Calculated properties

InV2 [I4/mmm], -1.5% [001] uniaxial strain by vdW-DF-cx -> density of states within about 0.2 eV of the Fermi level 0.719 states/eV per atom, mean Fermi velocity 3.400 10⁵ m/s, energy relative to the unstrained cell 1.947 meV/atom, uniaxial stress, positive in tension -2.699 GPa
AlCr6Si [P4/mmm] by optB88-vdW (remark: doubtful) -> formation energy -0.02 eV/atom
ordered In0.4Al0.6As [I-4m2], at a pressure of 4 GPa by r2SCAN+SOC -> volume 23.7 Å³/atom
NaCl (sodium chloride) [P6_3/mmc] by PET-OMat-S (machine-learned potential) -> volume 28.0 Å³/atom [measured: NaCl (Fm-3m): volume 22.43 Å³/atom (diffraction)]
Al2Se2Te [I4_1md], under uniaxial strain of -4.5% in the [100] direction, other dimensions fixed by r2SCAN meta-GGA -> static dielectric constant 7.7
AlZr2Ti [I4/mmm] by r2SCAN meta-GGA -> density of states within about 0.2 eV of the Fermi level 0.891 states/eV per atom, mean Fermi velocity 3.103 10⁵ m/s, Drude plasma energy (mean over directions) 3.758 eV, Drude plasma energy (in the basal plane) 4.214 eV, Drude plasma energy (along c) 2.618 eV, resistivity times mean free path, ρλ (mean over directions) 13.25 10⁻¹⁶ Ω m²
SnGe [Pmna], +2% uniaxial strain along [010] by HSE06 hybrid DFT (remark: doubtful: the k-mesh, or the interpolation on it, may be too coarse) -> density of states within about 0.2 eV of the Fermi level 0.034 states/eV per atom
CoTiGe2Si2 [R3m] by DFT (PBEsol) -> formation energy -0.36 eV/atom
SrCa3Zn2 [P4mm] by r2SCAN meta-GGA -> volume 32.0 Å³/atom
NaRhF6 [R-3] by mBEEF -> magnetic moment 0.25 μB/atom
AgPdSc4 [Cmmm] by r2SCAN meta-GGA -> volume 21.3 Å³/atom
RhNb [P4/mmm], shear strain of +2.4% between the [100] and [001] directions by CHGNet 0.3.0 (machine-learned potential) -> energy relative to the unstrained cell 1.257 meV/atom, shear stress 1.098 GPa
LiSbAs2 [I-42d] by DFT (PBEsol) -> electron effective mass 0.45 m_e
Hg2InAlI4 [P1] by r2SCAN meta-GGA (remark: doubtful) -> electron effective mass 0.45 m_e
Ni2ScLa [Amm2] by r2SCAN meta-GGA -> volume 19.3 Å³/atom
Pd2YAs2 [P-3m1] by PET-OMat-S (machine-learned potential) -> shear modulus (Hill average) 21.18 GPa, Young's modulus (Hill average) 59.06 GPa, elastic constant C11 133.1 GPa, elastic constant C12 64.64 GPa, elastic constant C13 77.94 GPa, elastic constant C33 131.6 GPa
AlCu3S4 [I-42m] by MACE-MPA-0 (machine-learned potential) -> shear modulus (Hill average) 24.94 GPa, Young's modulus (Hill average) 67.44 GPa, elastic constant C11 93.72 GPa, elastic constant C12 66.77 GPa, elastic constant C13 67.08 GPa, elastic constant C33 94.42 GPa
Al2Ga2BAs5 [R3m] by DFT (PBEsol) (remark: without LO-TO splitting) -> highest zone-center phonon 626 cm-1
Zn2AsN3 [Cmc21] by PET-OMAD-S (machine-learned potential) -> elastic Debye temperature 526.0 K
Pb4CdSTe4 [R-3m], +1.6% biaxial strain in the (0001) plane, other dimensions held by PET-OMAD-S (machine-learned potential) (remark: without LO-TO splitting) -> highest zone-center phonon 170 cm-1
Ga7As4Sb3 [R3m] by r2SCAN meta-GGA (remark: without LO-TO splitting) -> highest zone-center phonon 262 cm-1
TlTi2 [I4/mmm] by optB88-vdW -> volume 18.8 Å³/atom
ZrSc4N4 [I4/m] by HSE06 hybrid DFT -> computed band gap 0.00 eV
IrCsS2 [P6_3/mmc] by HSE06 hybrid DFT -> computed smallest direct gap 2.375 eV
In2CuAgAu2 [P-4m2] by DFT (PBEsol) -> volume 20.5 Å³/atom
ordered Mg0.6Zn0.4S [R3m] by DFT (PBEsol) -> computed band gap 2.40 eV
ordered PbGeS0.5Te1.5 [R3m], +1.2% (0001) biaxial strain by PET-OMat-S (machine-learned potential) -> energy relative to the unstrained cell 1.582 meV/atom, mean in-plane stress, positive in tension 0.665 GPa
ordered Sn0.125Si0.875 [Pmm2] by PET-OMAD-S (machine-learned potential) -> shear modulus (Hill average) 41.51 GPa, Young's modulus (Hill average) 106.0 GPa, Poisson's ratio (Hill average) 0.277, Vickers hardness (empirical estimate) 6.268 GPa, longitudinal speed of sound in a polycrystal 6.648 km/s, transverse speed of sound in a polycrystal 3.695 km/s
ordered Na1.5Li0.5Te [P-4m2] by r2SCAN meta-GGA -> electron effective mass 0.25 m_e
AlGaNP [Pmc2_1], at a pressure of 9 GPa by MS0 -> computed smallest direct gap 0.835 eV
SnPbS2 [Amm2] by DFT-LDA -> formation energy -0.59 eV/atom
In4KI5 [I4/m] by r2SCAN meta-GGA -> lowest optical phonon at the zone centre (negative if imaginary) 15.39 cm⁻¹, mean electronic relative permittivity 5.758, long-wavelength refractive index (mean over directions) 2.400